Formula; Symmetry; Case; Method; Result; experimental value
alpha-zirconium(II) iodide; -; -; HSE06+D3; "a 6.842 Å; b lattice parameter 3.718 Å; unit-cell edge length c 15.35 Å; mass density 5.895 g/cm³; average nearest-neighbour interatomic distance 2.914 Å; cell angle beta (conventional cell) 95.34 °"; a = 6.821, b = 3.741, c = 14.937 Å (X-ray diffraction, on the paper's own axes)
MgRh5Zn4; P4/mmm; -; r2SCAN meta-GGA; "a 3.008 Å; unit-cell edge length c 15.01 Å; mass density 9.785 g/cm³; average nearest-neighbour interatomic distance 2.593 Å; shortest interatomic distance 2.578 Å"; -
HfTiNi4; F-43m, #216; copper on the nickel site, 1 of 16 replaced; r2SCAN meta-GGA; "a 6.771 Å; average bond length at the dopant site (6 nearest neighbors) 2.403 Å; volume change per atom 0.579 %"; -
chalcopyrite copper gallium ditelluride; I-42d, #122; germanium on the tellurium site, 1 of 16 replaced; r2SCAN meta-GGA; "a 5.994 Å; unit-cell edge length c 12.01 Å; average bond length at the dopant site (4 nearest neighbors) 2.431 Å; volume change per atom -1.355 %"; -